Task: estimate the r²SCAN result for rock-salt BaS [Fm-3m, cubic] ((001)-plane biaxial strain: -0.5%) (remark: doubtful).
Answer: conduction-band effective mass 0.44 mₑ

Q: What does PBEsol give for sodium indium oxide (NaInO2) [R-3m, rhombohedral] (uniaxially strained by +1% along [0001])?
A: The conduction-band effective mass is 0.27 mₑ.

Task: estimate the PBE result for rhombohedral Al4C3 [R-3m].
Answer: conduction-band effective mass 0.35 mₑ

Task: estimate the PBEsol result for zinc-blende ZnSe [F-43m, cubic] ((001) biaxial strain, ε∥ = +2.25%, ε⊥ = 0).
Answer: conduction-band effective mass 0.08 mₑ
Experiment gives unstrained ZnSe (F-43m) an electron mass of 0.134 m_e (conduction band edge).

Task: estimate the LDA result for NaNCO [R3m].
Answer: conduction-band effective mass 0.60 mₑ

Task: estimate the WC result for diamond (C).
Answer: conduction-band effective mass 0.39 mₑ
Experiment gives C (Fd-3m) an electron mass of 0.386 m_e (diamond, single crystal, conductivity, time-resolved cyclotron resonance).

Q: What does WC give for spinel Mg2SiO4 (uniaxially strained by +2.4% along [001])?
A: The conduction-band effective mass is 0.37 mₑ.

Q: What does PBE give for fluorite CaF2 ((001)-plane biaxial strain: -3%)?
A: The conduction-band effective mass is 0.55 mₑ.

Q: What does optB88-vdW give for cubic SrF2 [Fm-3m, cubic]?
A: The conduction-band effective mass is 0.51 mₑ.

Task: estimate the PBE result for yttrium gallium nitride (YGaN2) [P3m1, trigonal] ((0001) biaxial strain, ε∥ = -3%, ε⊥ = 0).
Answer: conduction-band effective mass 0.16 mₑ

Q: What does PBEsol give for indium aluminum phosphide (InAlP2) [P-4m2, tetragonal] (lattice fixed to that of GaAlP2)?
A: The conduction-band effective mass is 0.33 mₑ.

Q: What does r²SCAN give for K4ZnAs2 [R-3m]?
A: The conduction-band effective mass is 0.26 mₑ.

Q: What does TPSS give for rutile SnO2 [P42/mnm, tetragonal]?
A: The conduction-band effective mass is 0.18 mₑ.
When it is measured, the electron mass is 0.24 m_e (rutile).

Task: estimate the PBEsol result for magnesium zinc telluride (Mg2ZnTe3) [I-4m2, tetragonal].
Answer: conduction-band effective mass 0.14 mₑ

Q: What does SCAN give for indium aluminum phosphide (InAl2P3) [I-4m2, tetragonal] (lattice fixed to that of InAl2As3)?
A: The conduction-band effective mass is 0.13 mₑ.

Q: What does GLLB-SC give for indium aluminum nitride (In2AlN3) [P-3m1, trigonal] (+2.4% axial strain along [0001] at fixed cross-section)?
A: The conduction-band effective mass is 0.15 mₑ.

Task: estimate the mBJ result for Ca2PI [R-3m, rhombohedral] ((11-20)-plane biaxial strain: -0.8%) (remark: doubtful).
Answer: conduction-band effective mass 0.51 mₑ

Q: What does r²SCAN give for HfSiC2 [R3m] (-1.2% biaxial strain in the (0001) plane) (remark: doubtful)?
A: The conduction-band effective mass is 0.63 mₑ.

Task: estimate the PBEsol result for magnesium cadmium selenide (MgCdSe2) [P3m1, trigonal] (lattice fixed to that of MgZnSe2).
Answer: conduction-band effective mass 0.14 mₑ

Task: estimate the PBE result for zinc-blende AlP [F-43m, cubic] ((001) biaxial strain, ε∥ = +3%, ε⊥ = 0) (remark: doubtful: the result may have an error that comes from the set-up or the analysis).
Answer: conduction-band effective mass 0.37 mₑ

Task: estimate the BLYP result for c-BN ((001) biaxial strain, ε∥ = +2%, ε⊥ = 0).
Answer: conduction-band effective mass 0.41 mₑ

Q: What does GLLB-SC give for CaMg2As2 [P-3m1] (on the lattice of CaMg2Sb2)?
A: The conduction-band effective mass is 0.13 mₑ.

Task: estimate the GLLB-SC result for wurtzite ZnS ((0001) biaxial strain, ε∥ = +3%, ε⊥ = 0).
Answer: conduction-band effective mass 0.20 mₑ
In the lab, unstrained ZnS (P63mc) shows an electron mass of 0.28 m_e (experimental value quoted from Madelung's 1992 compilation).

Q: What does PBEsol+D3(BJ) give for sodium nitride (NaN3) [R-3m, rhombohedral] (uniaxially strained by +1% along [11-20]) (remark: doubtful)?
A: The conduction-band effective mass is 1.51 mₑ.

Q: What does PBE give for cubic Rb2Te?
A: The conduction-band effective mass is 0.30 mₑ.

Task: estimate the PBEsol result for B2AsSb [R3m, rhombohedral].
Answer: conduction-band effective mass 0.30 mₑ

Task: estimate the vdW-DF result for lanthanum niobium sulfide (LaNbS4) [C2/c, monoclinic].
Answer: conduction-band effective mass 0.49 mₑ

Q: What does PBEsol give for α-Zr2N2S ((0001) biaxial strain, ε∥ = +2%, ε⊥ = 0)?
A: The conduction-band effective mass is 0.44 mₑ.

Task: estimate the PBE result for zinc-blende AlN.
Answer: conduction-band effective mass 0.36 mₑ

Task: estimate the PBEsol result for Cu2O [Pn-3m] (-1.5% biaxial strain in the (001) plane).
Answer: conduction-band effective mass 0.94 mₑ
Experiment gives unstrained Cu2O (Pn-3m) an electron mass of 0.99 m_e.

Task: estimate the GFN1-xTB (tight binding) result for 3C-SiC ((001)-plane biaxial strain: -0.5%).
Answer: conduction-band effective mass 0.43 mₑ
Experiment gives unstrained SiC (3C, F-43m) an electron mass of 0.32 m_e (conductivity).

Q: What does r²SCAN give for SnGeO4 [Cmmm, orthorhombic]?
A: The conduction-band effective mass is 0.22 mₑ.